HSE06+D3(BJ) predicts that Mo3S3Se2Te [Cm] has a calculated E$_{g}$^dir of 1.711 eV, a harmonic average of the effective mass of holes over crystal directions of 0.770 mₑ, a Hill shear modulus of 49.31 GPa, a Young's modulus (Voigt–Reuss–Hill average) of 119.3 GPa and a Voigt-Reuss-Hill Poisson ratio ν$_{VRH}$ of 0.209.
DSH+SOC gives the beryllium cadmium zinc selenide BeCdZn$_{2}$Se$_{4}$ [R3m] a calculated E$_{g}$^dir of 2.435 eV.
PBE0 predicts that the cesium mercury phosphide Cs$_{4}$HgP$_{2}$ [R$\bar{3}$m] has a calculated E$_{g}$^dir of 2.319 eV.
HSE06 predicts that the lithium vanadium oxide LiVO$_{2}$ [P6$_{3}$/mmc] has a calculated E$_{g}$^dir of 2.064 eV.
sX-LDA predicts that B$_{3}$P$_{2}$Sb [P3m1] (ε$_{biax}$ = -0.75% in the (0001) plane) has a calculated E$_{g}$^dir of 1.985 eV.
DD-PBE0 predicts that the rubidium lithium oxide RbLiO [F$\bar{4}$3m] has a calculated E$_{g}$^dir of 4.568 eV and a median photon energy of the optical transitions of 9.216 eV.
DD-RSH-CAM gives the rubidium lead iridium hydride RbPbIrH$_{6}$ [P3m1] a calculated E$_{g}$^dir of 3.898 eV.
HSE06 gives HfTi3Ge2C6 [P3m1] (on the lattice of HfTi3Si2C6) a calculated E$_{g}$^dir of 1.568 eV.
HISS+SOC predicts that CsLiZnS2 [I-4m2] has a calculated E$_{g}$^dir of 4.231 eV.
HSE06 predicts that La6MoO12 [R-3] (at 6 GPa) has a calculated E$_{g}$^dir of 3.713 eV.
In the lab, unstrained SnS (orthorhombic layered Pmcn, Pnma) shows a smallest direct gap of 1.29 eV (300 K, polarised photoluminescence). B1WC predicts that α-SnS [Pnma] (-1.2% biaxial strain in the (010) plane) has a calculated E$_{g}$^dir of 1.758 eV.
HSE06 gives β-cuprous aluminate a calculated E$_{g}$^dir of 1.934 eV.
r2SCAN predicts that the cesium yttrium thallium selenide CsY$_{2}$TlSe$_{4}$ [P$\bar{6}$m2] (uniaxial strain ε = -1% along [0001]) has a calculated E$_{g}$^dir of 2.772 eV.
Measurements on MgZn2O3 (alloy, P63mc) find a band gap of 3.99 eV (film, optical transmission). MS-B86bl predicts that the magnesium zinc oxide MgZn$_{2}$O$_{3}$ [I4/mmm] (+1.6% (001) biaxial strain, out-of-plane dimension fixed) has a calculated E$_{g}$^dir of 2.469 eV.
HSE06 gives SnSiGe2 [Pmm2] (-0.8% uniaxial strain along [100]) (remark: doubtful: the gap is so narrow that the bands may be crossed or inverted) a calculated E$_{g}$^dir of 0.494 eV.
DD-PBE0 gives cesium azide [R$\bar{3}$m] a calculated E$_{g}$^dir of 7.460 eV.
LDA predicts that Y6MoO12 [R-3] (+3% uniaxial strain along [11-20], other dimensions held) has a calculated E$_{g}$^dir of 2.395 eV.
MGGAC predicts that Al$_{3}$BP$_{4}$ [Pmm2] has a calculated E$_{g}$^dir of 1.736 eV.
optB88-vdW gives K$_{3}$ClBr$_{2}$ [P$\bar{3}$m1] (at a pressure of 1 GPa) a calculated E$_{g}$^dir of 4.650 eV.
DSH predicts that MgSnO3 [P21/m] (-2.4% uniaxial strain along [010], other dimensions held) has a calculated E$_{g}$^dir of 6.188 eV.
In the lab, SrIn2O4 (tunnel structure, Pnma) shows a band gap of 3.6 eV. HSE06 predicts that strontium indate [C2] has a calculated E$_{g}$^dir of 2.837 eV.
r2SCAN predicts that Na$_{3}$H$_{2}$At [I4/mmm] (ε$_{biax}$ = -2% in the (001) plane) has a calculated E$_{g}$^dir of 4.335 eV.
evGW0@r²SCAN predicts that the sodium strontium bismuth fluoride Na$_{2}$SrBiF [P4/mmm] has a calculated E$_{g}$^dir of 1.569 eV.
DD-PBE0+SOC gives the calcium yttrium oxide CaY$_{2}$O$_{4}$ [Cmcm] a calculated E$_{g}$^dir of 5.699 eV.
HSE06 predicts that tetragonal Cs2Na2OIBr [I4mm] has a calculated E$_{g}$^dir of 2.785 eV.
Experimentally, CdSiO3 (P21/c) has a band gap of 5.1 eV (powder, 10 K, synchrotron UV-VUV luminescence excitation edge). GW (G₀W₀@r²SCAN) predicts that cadmium metasilicate [Ibam] has a calculated E$_{g}$^dir of 5.066 eV.
DD-r²SCANH predicts that the barium strontium tungsten oxide Ba$_{2}$SrWO$_{6}$ [Fm$\bar{3}$m] (in the Ba$_{2}$SrSeO$_{6}$ lattice) has a calculated E$_{g}$^dir of 5.403 eV.
HSE06 gives the cesium rubidium cadmium arsenide CsRbCd$_{2}$As$_{2}$ [P$\bar{3}$m1] (in the CsKCd$_{2}$As$_{2}$ lattice) a calculated E$_{g}$^dir of 0.547 eV.
CAM-B3LYP predicts that Cu4Hg2SiGeS8 [Pm] (-0.5% uniaxial strain along [100]) has a calculated E$_{g}$^dir of 4.285 eV.
optB86b-vdW gives hexagonal GeSb4Te7 [P-3m1] (+0.75% uniaxial strain along [11-20]) a calculated E$_{g}$^dir of 0.239 eV.
As measured, unstrained ZnS (sphalerite, F-43m) has a band gap of 3.6 eV. HSE06 gives zinc sulphide [P3m1] (ε$_{biax}$ = +1% in the (11$\bar{2}$0) plane) a calculated E$_{g}$^dir of 3.314 eV.
HSE06 gives Cs2KIrH6 [Fm-3m] a calculated E$_{g}$^dir of 4.026 eV, a Hill shear modulus of 12.12 GPa, a Young's modulus (Voigt–Reuss–Hill average) of 31.01 GPa, an elastic stiffness constant C$_{11}$ of 34.83 GPa, an elastic stiffness constant C$_{12}$ of 17.69 GPa and an elastic stiffness constant C$_{44}$ of 15.29 GPa.